DFT results

With r2SCAN, we obtain for LiMnCu<sub>6</sub> (Fm-3m) a volume per atom of 12.0 A^3/atom.
Calculations on Bi4Te (P-3m1) with r²SCAN+rVV10 yield a volume per atom of 35.3 A^3/atom.
With HSE06, we obtain for ordered BeSe<sub>0.5</sub>S<sub>0.5</sub> (P3m1) a volume per atom of 15.7 A^3/atom.
Measurements on Li2O2 (P63/mmc) find a volume of 8.47 Å³/atom (diffraction). Calculations on hexagonal Li2O2 (P63/mmc) with PBE0 yield a volume per atom of 8.0 A^3/atom.
When SrB4O7 (Pmn21) is measured, the volume is 8.37 Å³/atom (diffraction). With r2SCAN, we obtain for SrB4O7 (Pmn21) a volume per atom of 8.4 A^3/atom.
Calculations on Ag<sub>2</sub>NOF<sub>7</sub> (P1) with r²SCAN+rVV10 yield a volume per atom of 13.1 A^3/atom.
With r²SCAN+rVV10, we obtain for Ta<sub>6</sub>Bi<sub>2</sub>O (P-4m2) a volume per atom of 17.8 A^3/atom.
Calculations on Sr<sub>2</sub>NiPdH<sub>6</sub> (Fm-3m) with r2SCAN yield a volume per atom of 10.5 A^3/atom.
Calculations on HgCd2ZnSe4 (I-42m) with r2SCAN yield a volume per atom of 27.3 A^3/atom.
Calculations on Na<sub>3</sub>Li<sub>2</sub>Cu<sub>3</sub>Ti<sub>4</sub>O<sub>12</sub> (P-62m) with r²SCAN+U yield a volume per atom of 10.8 A^3/atom.
With r2SCAN, we obtain for Ti<sub>5</sub>Be<sub>2</sub>B<sub>8</sub> (Cmmm) a volume per atom of 9.0 A^3/atom.
Calculations on Zn<sub>4</sub>MnO<sub>5</sub> (I-4) with r²SCAN+U yield a volume per atom of 12.1 A^3/atom.
With r²SCAN+rVV10, we obtain for Tl2HgS2 (I4/mmm) a volume per atom of 30.1 A^3/atom.
With r²SCAN+U, we obtain for WBO<sub>3</sub> (C2/c) a volume per atom of 9.1 A^3/atom.
Calculations on IrTeSe (Pnma) with r2SCAN yield a volume per atom of 22.6 A^3/atom.
When Sr2Pb (Pnma) is measured, the volume is 38.47 Å³/atom (diffraction). With r2SCAN, we obtain for Sr<sub>2</sub>Pb (Pnma) a volume per atom of 39.1 A^3/atom.